First-principles data

Lu3Sc5Te in P-62m by r²SCAN → lattice parameter a 8.618 angstrom, unit-cell edge length c 3.626 angstrom, ρ_calc 6.247 g/cm^3, average nearest-neighbor distance 3.105 angstrom
O6PbSrTi2 in P4/mmm, 2 GPa by r²SCAN → lattice parameter a 3.912 angstrom, unit-cell edge length c 7.830 angstrom, ρ_calc 6.742 g/cm^3, average nearest-neighbor distance 2.114 angstrom
GaScSe2Te in R3m by PBE+D3(BJ) → lattice parameter a 3.885 angstrom, unit-cell edge length c 27.81 angstrom, ρ_calc 5.486 g/cm^3, average nearest-neighbor distance 2.676 angstrom
Ge3Si5 in Amm2, -1.6% uniaxial deformation along [010] by LDA → lattice parameter a 3.883 angstrom, b 7.628 angstrom, unit-cell edge length c 11.01 angstrom, ρ_calc 3.649 g/cm^3, average nearest-neighbor distance 2.352 angstrom, shortest Si–neighbor distance in the first coordination shell 2.336 angstrom
layered LiNiO2, (0001) biaxial strain, ε = -1.6% by PBEsol → lattice parameter a 2.812 angstrom, unit-cell edge length c 14.15 angstrom, ρ_calc 5.019 g/cm^3, average nearest-neighbor distance 1.972 angstrom, shortest Ni–neighbor distance in the first coordination shell 1.936 angstrom, longest center-to-vertex distance in the Ni coordination polyhedron 1.936 angstrom; vs measured: unstrained LiNiO2 (rhombohedral CsCl2I type, R-3m): density 4.81 g/cm³; unstrained LiNiO2 (α-NaFeO2 type, R-3m): a = 2.878, c = 14.19 Å
O5SbTa in P2/m by PBEsol → lattice parameter a 6.258 angstrom, b 3.778 angstrom, unit-cell edge length c 7.277 angstrom, ρ_calc 7.400 g/cm^3, average nearest-neighbor distance 1.948 angstrom, β angle of the conventional unit cell 93.08 degrees
CaCu5-type Cu5Y in P6/mmm by PBEsol → lattice parameter a 4.965 angstrom, unit-cell edge length c 4.013 angstrom, ρ_calc 7.883 g/cm^3, average nearest-neighbor distance 2.533 angstrom; vs measured: a = 4.984, c = 4.117 Å (diffraction)
tetragonal OPb, (001) biaxial strain, ε = -1% by PBE+D3(BJ) → lattice parameter a 3.991 angstrom, unit-cell edge length c 5.047 angstrom, ρ_calc 9.223 g/cm^3, average nearest-neighbor distance 2.329 angstrom, shortest Pb–neighbor distance in the first coordination shell 2.329 angstrom, longest center-to-vertex distance in the Pb coordination polyhedron 2.329 angstrom; vs measured: unstrained OPb (litharge, P4/nmm): density 9.334 g/cm³ (300 K, X-ray cell volume); unstrained OPb (tP4, P4/nmm): a = 3.97 Å
zincblende SZn in F-43m, (111) biaxial strain, ε = +0.5% by PBEsol → lattice parameter a 5.366 angstrom, ρ_calc 4.188 g/cm^3, average nearest-neighbor distance 2.320 angstrom, shortest Zn–neighbor distance in the first coordination shell 2.320 angstrom, longest center-to-vertex distance in the Zn coordination polyhedron 2.325 angstrom, out-of-plane strain normal to (111) -0.318 %; vs measured: unstrained SZn (sphalerite, F-43m): density 4.09 g/cm³; unstrained SZn (zinc blende, F-43m): a = 5.42 Å (300 K)
Ba2O6SnTi in P4/mmm, +1% uniaxial deformation along [001] by PBE → lattice parameter a 5.779 angstrom, unit-cell edge length c 4.161 angstrom, ρ_calc 6.419 g/cm^3, average nearest-neighbor distance 2.195 angstrom, shortest Ba–neighbor distance in the first coordination shell 2.890 angstrom, longest center-to-vertex distance in the Ba coordination polyhedron 2.917 angstrom
GeO6Si2 in C222, (001) biaxial strain, ε = +1% by PBE → lattice parameter a 5.219 angstrom, b 9.194 angstrom, unit-cell edge length c 5.628 angstrom, ρ_calc 2.765 g/cm^3, average nearest-neighbor distance 1.640 angstrom, shortest Si–neighbor distance in the first coordination shell 1.624 angstrom
S5Se3W4 in Pm by r2SCAN+D3(BJ) → lattice parameter a 5.567 angstrom, b 3.217 angstrom, unit-cell edge length c 12.71 angstrom, ρ_calc 8.259 g/cm^3, average nearest-neighbor distance 2.434 angstrom, β angle of the conventional unit cell 90.43 degrees
C5Ge3Hf2Si6 in P3m1 by PBE → lattice parameter a 3.266 angstrom, unit-cell edge length c 25.41 angstrom, ρ_calc 5.685 g/cm^3, average nearest-neighbor distance 2.058 angstrom
MoSe7TeW3 in Pm, (001) biaxial strain, ε = -1.5% by PBE+D3(BJ) → lattice parameter a 5.890 angstrom, b 3.249 angstrom, unit-cell edge length c 12.95 angstrom, ρ_calc 8.903 g/cm^3, average nearest-neighbor distance 2.551 angstrom, shortest Se–neighbor distance in the first coordination shell 2.501 angstrom
CoCuSn2 in P-6m2, -1% uniaxial deformation along [11-20] by PBE → lattice parameter a 4.071 angstrom, unit-cell edge length c 10.18 angstrom, ρ_calc 8.239 g/cm^3, average nearest-neighbor distance 2.572 angstrom, shortest Co–neighbor distance in the first coordination shell 2.462 angstrom, longest center-to-vertex distance in the Co coordination polyhedron 2.651 angstrom
S6TaTe2W3 in P-6m2, (0001) biaxial strain, ε = +1.5% by PBE+D3(BJ) → lattice parameter a 3.311 angstrom, unit-cell edge length c 24.90 angstrom, ρ_calc 8.291 g/cm^3, average nearest-neighbor distance 2.514 angstrom, shortest S–neighbor distance in the first coordination shell 2.443 angstrom, longest center-to-vertex distance in the S coordination polyhedron 2.470 angstrom